optB88-vdW predicts that In4PBi3 [P-43m] has a computed E_gap of 0.00 eV. HSE06 hybrid DFT predicts that tetragonal Cu₃ZnGa₂ [No. 123] has a computed E_gap of 0.00 eV. HISS predicts that WN [P-62m] (on the lattice of TaN) has a computed E_gap of 0.00 eV. HSE06 hybrid DFT predicts that Sc2GaN3 [I4/mmm] (+2% biaxial strain in the (001) plane, other dimensions held) has a computed E_gap of 1.56 eV. HISS gives monoclinic W₂OF₈ [No. 12] (+3.6% biaxial strain in the (001) plane) a computed E_gap of 1.65 eV. HSE06 hybrid DFT gives rhombohedral Mg₂ScTaO₆ [No. 146] (+1.5% biaxial strain in the (0001) plane, other dimensions held) a computed E_gap of 6.08 eV. r2SCAN meta-GGA predicts that TiAl3-type TaNi₃ (-1.2% biaxial strain in the (100) plane) has a computed E_gap of 0.00 eV. HSE06 hybrid DFT predicts that K2Mg2PBi [P4mm] has a computed E_gap of 1.34 eV. PBEsol+DMFT gives monoclinic VB₃ [No. 12] a computed E_gap of 0.00 eV. DFT (PBEsol) gives rhombohedral Lu₂BiSbO₆ [No. 146] a computed E_gap of 2.81 eV. HSEsol gives rutile hafnia (+2% biaxial strain in the (001) plane, other dimensions held) a computed E_gap of 5.34 eV. In experiments on unstrained HfO2 (phase not stated), the band gap is 5.8 eV (approximate). r2SCAN meta-GGA predicts that alpha-chromium(III) oxide (remark: not the ground state) has a computed E_gap of 2.03 eV. When it is measured, the band gap is 3.3 eV (mostly optical). HSE06 hybrid DFT gives hexagonal ordered Al₀.₇₅Ga₀.₂₅N [No. 186] a computed E_gap of 4.94 eV. In the lab, Al0.75Ga0.25N (alloy, wurtzite, P63mc) shows a band gap of 5.25 eV (film, 300 K, deep-UV photoluminescence). GW (G₀W₀@r2SCAN) predicts that Ga3Al2BN6 [P3m1] has a computed E_gap of 4.19 eV. DD-RSH-CAM gives monoclinic tristrontium tungstate (Sr₃WO₆) [No. 12] a computed E_gap of 5.89 eV. optPBE-vdW predicts that tetragonal Mo₂IrRu₅Al₄ [No. 139] has a computed E_gap of 0.00 eV. GLLB-SC predicts that tetragonal B₂NP [No. 122] (+2% uniaxial strain along [100]) has a computed E_gap of 3.36 eV. r2SCAN+SOC predicts that NaCaLaF6 [P3] (-3% biaxial strain in the (0001) plane) has a computed E_gap of 7.51 eV. r2SCANh predicts that InAl2NAs2 [P3m1] (-0.5% biaxial strain in the (0001) plane) (remark: doubtful: the k-mesh, or the interpolation on it, may be too coarse) has a computed E_gap of 0.19 eV. DFT (PBEsol) gives rhombohedral strontium zinc oxide (SrZnO₂) [No. 166] (-2.4% biaxial strain in the (0001) plane) a computed E_gap of 2.40 eV. In the lab, SrZnO2 (Pnma) shows a band gap of 3.95 eV (nanostructure, optical absorption edge). HSE12 gives ZrO2 [P42/nmc] (+3% uniaxial strain along [100], other dimensions held) a computed E_gap of 5.95 eV. In the lab, unstrained ZrO2 (tetragonal, P42/nmc) shows a band gap of 5.8 eV. optB88-vdW gives tetragonal Ti₃Au₂Ga [No. 123] (on the lattice of Ti3Pt2Ga) a computed E_gap of 0.00 eV. HISS+SOC predicts that SnGe3Si8 [P3m1] has a computed E_gap of 0.55 eV. SCAN+rVV10 gives B1 cadmium sulphide (+2% biaxial strain in the (001) plane) a computed E_gap of 0.44 eV. In experiments on unstrained CdS (phase not stated), the band gap is 2.4 eV (direct, bulk). DD-r2SCANH+SOC predicts that cubic ordered Mg₀.₇₅Hg₀.₂₅S [No. 215] (+2% biaxial strain in the (110) plane) has a computed E_gap of 3.47 eV. HSE06 hybrid DFT predicts that TlSrSCl [R3m] has a computed E_gap of 3.49 eV. DFT (PBEsol) gives stranskiite (CuZn₂As₂O₈) a computed E_gap of 0.64 eV. HSE03+SOC gives niobium (Nb) (+1.5% uniaxial strain along [001], other dimensions held) a computed E_gap of 0.00 eV. Experiment gives unstrained Nb (Im-3m) a band gap of 0 eV (a metal, no gap). HSE06 hybrid DFT gives MnP-type NiSi [Pnma] (+2.25% uniaxial strain along [010], other dimensions held) a computed E_gap of 0.00 eV. In experiments on unstrained NiSi (Pnma), the band gap is 0 eV (metallic, no gap). HSE12 gives tetragonal HfMoNiSi₂ [No. 119] a computed E_gap of 0.00 eV. HSE06 hybrid DFT gives orthorhombic MgIn₂Ru₃Ir₃Sn₃ [No. 44] a computed E_gap of 0.00 eV. HSE06 hybrid DFT gives La2FeAlO6 [I4/m] (+1.5% biaxial strain in the (001) plane) (remark: not the ground state; doubtful: two programs disagree under PBEsol) a computed E_gap of 3.50 eV.